Simulation summary

Compound; Symmetry; Case; observed; Theory; Computed E_gap [eV]
rhombohedral ordered Cs1.5Rb0.5LiInCl6; R3m; -; -; vdW-DF; 2.80
α-Zr; P6_3/mmc; (0001) facet, 15.5 Å film; bulk Zr (P63/mmc): band gap = 0 eV (a metal, no gap); DFT-PBE; 0.00